First-principles data

As measured, bulk In0.5Ga0.5P (CuPt-ordered, R3m) has a band gap of 1.85 eV (298 K, ordered alloy, smallest gap observed).
Q: What does HSE06@PBE give for the (11-20) surface of CuPt-ordered In0.5Ga0.5P (6.0 Å thick)?
A: The calculated smallest direct gap is 1.327 eV.

Task: estimate the PBEsol+D3 result for the (010) surface of Ga3AlP2As2 in Cm (8.0 Å film).
Answer: EA 4.0 eV

Task: estimate the PBEsol result for a C dopant on a N site (site 4 of 4) in Al5GaN6 in R3 (16.7% C doping).
Answer: cell spin magnetic moment 0.991 Bohr magnetons and largest local magnetic moment (spin contribution) 0.295 Bohr magnetons

Experiment gives SnSe2 (P-3m1) an electron affinity of 5.18 eV (n-type).
Task: estimate the PBE+D3(BJ) result for a sheet of 1T-SnSe2 in P-3m1 (3 layers).
Answer: EA 5.3 eV

Q: What does HSE03 give for the (11-20) surface of AlTiO3 in R3c (9.9 Å thick)?
A: The largest local magnetic moment (spin contribution) is 0.713 Bohr magnetons.

Task: estimate the PBEsol result for Ir3PtGe2Si2 in Pm.
Answer: density 13.51 g/cm³, ⟨dNN⟩ 2.429 angstrom, lattice constant a 5.517 angstrom, unit cell dimension b 3.498 angstrom, lattice parameter c 6.198 angstrom and conventional-cell β 90.38 °

Q: What does TPSS give for WTaN2 in P-6m2?
A: The mean density of states in a window of roughly ±0.4 eV centred on EF is 0.408 states/eV per atom.

As measured, the (110) surface of ZnSe (F-43m) has an ionisation energy of 6.82 eV ((110) face, photothreshold).
Task: estimate the HSE06@PBE result for the (110) surface of zinc-blende ZnSe in F-43m (12.0 Å film).
Answer: IP 6.3 eV

Q: What does PET-OMat-S (machine-learned potential) give for Zr3CN2 in Immm?
A: The formation energy is -1.6 eV per atom.

Q: What does PBE give for a two-dimensional structure of MoW2S6 in Cm (layer count 2) (remark: doubtful)?
A: The IP is 5.3 eV.

Task: estimate the optB88-vdW result for a (010)-cut slab of NiPdSi2 (thickness t ≈ 12 Å (ordered-cell indices), Ir substitution at the outermost Pd sites).
Answer: mean density of states in a window of roughly ±0.2 eV centred on EF 0.427 states/eV per atom

In the lab, Sc2Si2O7 (C2/m) shows a Young's modulus of 229 GPa (beta (type C), ceramic, 300 K, nanoindentation).
Task: estimate the MACE-MPA-0 (machine-learned potential) result for thortveitite (scandium pyrosilicate).
Answer: shear modulus (VRH average) 71.46 GPa, aggregate Young's modulus Y (VRH) 186.1 GPa, Poisson's ratio νH in the Hill approximation 0.302, polycrystalline longitudinal sound velocity 8.764 km s⁻¹, polycrystalline shear wave velocity 4.666 km s⁻¹ and Debye temperature from elastic wave velocities 680.4 K

Task: estimate the MACE-MPA-0+D3(BJ) (machine-learned potential) result for AlScLu5LaO12 in Cm (remark: doubtful: the cell and its end members may not have kept one structure).
Answer: formation energy referenced to the Cm phases of LaLu5Al2O12 and LaLu5Sc2O12 26.74 meV/atom

Task: estimate the PBE result for the neutral F self-interstitial in ordered Ca0.5Sr0.5F2 in R-3m (supercell size: 24 atoms).
Answer: cell spin magnetic moment 1 Bohr magnetons and largest local magnetic moment (spin contribution) 0.420 Bohr magnetons

Task: estimate the HSE06@PBE result for a sheet of WMoS4 in Cm (2 layers) (remark: doubtful).
Answer: EA 3.8 eV

Q: What does r2SCAN give for PbSi2CGe2 in Cm?
A: The mean density of states in a window of roughly ±0.4 eV centred on EF is 0.210 states/eV per atom.

Task: estimate the r2SCAN+SOC result for the (010) surface of PtZrGe2 in Pmn21 (12.4 Å thick).
Answer: vacuum work function 3.8 eV

Task: estimate the PET-MAD-S 1.6+D3(BJ) (machine-learned potential) result for a two-dimensional structure of InBiSb4Te9 in Cm (thickness 1 layer).
Answer: formation energy -0.2 eV per atom

Task: estimate the LDA result for a neutral Ir-on-Hf antisite (10-fold site) in Sn2AgIrHf2 in R3m (supercell size: 24 atoms).
Answer: mean outward relaxation of the nearest neighbours around the defect -0.013 angstrom and largest displacement magnitude among host-lattice atoms 0.065 angstrom

Q: What does PBE0 give for ordered Hf0.5Ti0.5SiO4 in P1?
A: The calculated bandgap is 6.8 eV.

Q: What does PBEsol give for the (100) surface of AgCu2AuSn2 in I4mm (4.1 Å film) (remark: doubtful)?
A: The mean density of states in a window of roughly ±0.2 eV centred on EF is 0.495 states/eV per atom.

Task: estimate the rev-vdW-DF2 result for a two-dimensional structure of GeBi2Se2Te2 in R3m (thickness 1 layer).
Answer: cleavage energy 0.4 J m⁻²

Q: What does PBEsol give for TiW3 in Fm-3m?
A: The formation energy is -0.1 eV per atom.

Q: What does PET-OMAD-S (machine-learned potential) give for a neutral Hg-on-S antisite in CdHgSSe in R3m (28-atom cell, from the pure elements)?
A: The energy of formation is 2.6 eV.

Q: What does HSE06 give for an Al dopant on a Zn site in ordered Cd0.5Zn0.5Se0.5Te0.5 in R3m (25% Al doping) (remark: doubtful)?
A: The cell spin magnetic moment is 0.252 Bohr magnetons and the largest local magnetic moment (spin contribution) is 0.036 Bohr magnetons.

Task: estimate the PBEsol result for the (0001) surface of hexagonal close-packed metallic lithium (20.0 Å thick).
Answer: ⟨dNN⟩ 2.997 angstrom, vertical distance between the film's topmost and bottommost nuclei 17.16 angstrom and minimum interatomic distance 2.950 angstrom

Q: What does SCAN give for GaAl4P5 in R3m?
A: The calculated smallest direct gap is 2.434 eV.

Q: What does PBE give for a sheet of GeBiSbSe4 (remark: doubtful)?
A: The vacuum work function is 5.6 eV.

Task: estimate the WC result for a (010)-cut slab of platinum monogermanide (≈7 Å thick, Pt → Pd substitution at the outermost Pt sites).
Answer: mean density of states in a window of roughly ±0.2 eV centred on EF 0.402 states/eV per atom

Q: What does PBEsol give for the (10-11) surface of PtTe in R-3m (13.5 Å thick)?
A: The mean density of states in a window of roughly ±0.2 eV centred on EF is 0.544 states/eV per atom.

Task: estimate the r2SCAN+D3(BJ) result for a two-dimensional structure of Nb2ZrHf2S10 in Cm (thickness 1 layer).
Answer: vacuum work function 5.8 eV

Q: What does PBE give for the (100) surface of Al2NiPt in Pmn21 (6.2 Å thick)?
A: The ⟨dNN⟩ is 2.473 angstrom, the vertical distance between the film's topmost and bottommost nuclei is 4.116 angstrom and the minimum interatomic distance is 2.430 angstrom.